How well do first-principles methods describe pyrite-type RhSe2 (Pa-3)?

Superconducting temperature. In the lab it is 6 K (C2). Calculations give 10.6 K with anisotropic Eliashberg theory in PBEsol and 9.6 K with isotropic Eliashberg theory in PBEsol.

Density. Measurements give 8.03 g/cm³ (pyrite, powder, experimental density) and 8.012 g/cm³ (pyrite, powder, X-ray density). Calculations give 7.95 g/cm³ with r2SCAN+D3, 8.058 g/cm³ with PBEsol, 7.92 g/cm³ with r2SCAN+rVV10, 7.921 g/cm³ with PBE+D3(BJ), 7.83 g/cm³ with r2SCAN and 7.7 g/cm³ with PBE.

Volume. Measurements give 17.84 Å³/atom (diffraction). Calculations give 18.09 Å³/atom with OFR2, 19.3 Å³/atom with BEEF-vdW, 19.79 Å³/atom with LAK, 18.25 Å³/atom with HSE06, 18.13 Å³/atom with PBE0, 17.54 Å³/atom with LDA, 18.23 Å³/atom with r2SCAN+D4, 18.36 Å³/atom with r2SCAN0, 17.92 Å³/atom with PBEsol, 18.16 Å³/atom with r2SCAN+D3, 17.42 Å³/atom with HSE06+D3, 18.75 Å³/atom with PBE, 17.86 Å³/atom with AM05 and 18.96 Å³/atom with optB88-vdW.

Lattice constant a. Experiment gives 5.982 Å (diffraction), 5.964 Å (C2) and 6.002 Å (pyrite). Calculations give 6.049 Å with r2SCAN, 6.026 Å with r2SCAN+D4, 6.083 Å with PBE, 6.116 Å with revPBE, 5.991 Å with PBEsol, 6.026 Å with SCAN, 6.013 Å with PBE+D3, 5.984 Å with AM05, 6.014 Å with PBE0, 6.027 Å with HSE06, 6.13 Å with RPBE, 5.943 Å with HSEsol, 6.013 Å with revTPSS and 5.948 Å with LDA.